First-principles data

compound	symmetry	case	functional	remark	result	observed
CF₅NS₂	#2	under 3 GPa	HSE06+D3(BJ)	-	computed direct band gap 4.554 eV	-
HgBe₃Se₄	#215	-	HSE06 hybrid DFT	-	computed direct band gap 2.648 eV	-
germania (GeO₂)	#12	-	HSE06 hybrid DFT	-	computed direct band gap 4.369 eV	GeO2 (rutile, P42/mnm): band gap 4.68 eV (10 K, optical absorption)
KInTe₂	#140	-	AK13	-	computed direct band gap 1.875 eV	-
BaMg₂As₂	#70	-	LC-ωPBE	-	computed direct band gap 5.521 eV	-
4H-Ge	P63/mmc	-	GW (G0W0 from HSE06)	-	computed direct band gap 0.789 eV	-
Cd₃ZnSTe₃	#156	-	HSE06 hybrid DFT	-	computed direct band gap 1.157 eV; harmonic mean of the directional hole effective masses 0.281 m0	-
SnGe₂SiO₈	#12	-	B3LYP	-	computed direct band gap 3.931 eV	-
zinc silicon nitride (ZnSiN₂)	#160	-	HSE06+D3(BJ)	-	computed direct band gap 2.094 eV	-
kesterite AgCuZnSnSe₄	-	-	r²SCANh	-	computed direct band gap 0.667 eV	AgCuZnSnSe4 (alloy, I-4): band gap 1.12 eV (film)
V₂MoO₈	#35	uniaxial [001] strain of +1%	CAM-B3LYP	-	computed direct band gap 5.696 eV	-
Cd₆S₂Te₃Se	#1	-	HISS	-	computed direct band gap 1.834 eV; harmonic mean of the directional hole effective masses 0.333 m0	-
aluminum monotelluride (AlTe)	#166	-	DD-r²SCANH	-	computed direct band gap 2.601 eV	-
CsTlO₂	#166	-0.75% (0001) biaxial strain	M05	-	computed direct band gap 3.592 eV	-
α-magnesium antimonide	-	uniaxial [0001] strain of +0.5%	HSE06 hybrid DFT	-	computed direct band gap 1.756 eV	-
wurtzite beryllium selenide	#186	under biaxial strain of +3% in the (112̄0) plane, other dimensions fixed	HSE06 hybrid DFT	-	computed direct band gap 4.670 eV	unstrained BeSe (zincblende, F-43m): smallest direct gap 5.5 eV (direct gap at zone centre)
BeZnSe₂	#160	uniaxial [0001] strain of +1%	LC-ωPBE	-	computed direct band gap 8.096 eV	-
AcBr₂I	#63	-	HSE06 hybrid DFT	-	computed direct band gap 4.019 eV	-
SnZn₄Se₅	#44	-0.5% (001) biaxial strain	GLLB-SC	-	computed direct band gap 2.008 eV	-
MgCN2	P63/mmc	-	DD-RSH-CAM	-	computed direct band gap 6.855 eV	-
KAlSeTe	I212121	on the lattice of AgAlSeTe	r²SCAN+D4	-	computed direct band gap 2.606 eV	-
BeGaAlTe4	I-4	+1.6% biaxial strain in the (001) plane	HSE06 hybrid DFT	-	computed direct band gap 2.407 eV; ΔE vs. the undeformed cell 2.947 meV/atom; mean biaxial stress (tension positive) 0.993 GPa	-
YSbOS₂	#129	using the BiSbOS₂ cell parameters	HSE06+D3(BJ)	-	computed direct band gap 0.239 eV	-
Al₆P₃As₂Sb	#25	using the Ga₆P₃As₂Sb cell parameters	HSE06 hybrid DFT	-	computed direct band gap 1.608 eV	-
Al₅P₂As₃	#44	using the Ga₅P₂As₃ cell parameters	r²SCAN0	-	computed direct band gap 3.098 eV	-
strontium nitride chloride (Sr₂NCl)	#166	using the Ba₂NCl cell parameters	DFT (PBEsol)	-	computed direct band gap 1.580 eV	-
TiP₂O₆F₂	#147	-	HSE06+D3	-	computed direct band gap 4.668 eV	-
AgCu₂PTe₄	#121	-	r2SCAN meta-GGA	doubtful: the gap is so narrow that the bands may be crossed or inverted	computed direct band gap 0.130 eV	-
PtSSe	#166	-	HSE06+D3(BJ)	-	computed direct band gap 1.297 eV	-
Sc₂InAl₃N₆	#164	+1.6% (0001) biaxial strain	SCAN0	-	computed direct band gap 4.396 eV; ΔE vs. the undeformed cell 9.101 meV/atom; mean biaxial stress (tension positive) 9.370 GPa	-
AlB₄N₅	#82	under 8 GPa	GFN1-xTB (tight binding)	-	computed direct band gap 5.064 eV	-
BaTiN₂	#122	-	DFT (PBEsol)	-	computed direct band gap 1.869 eV	-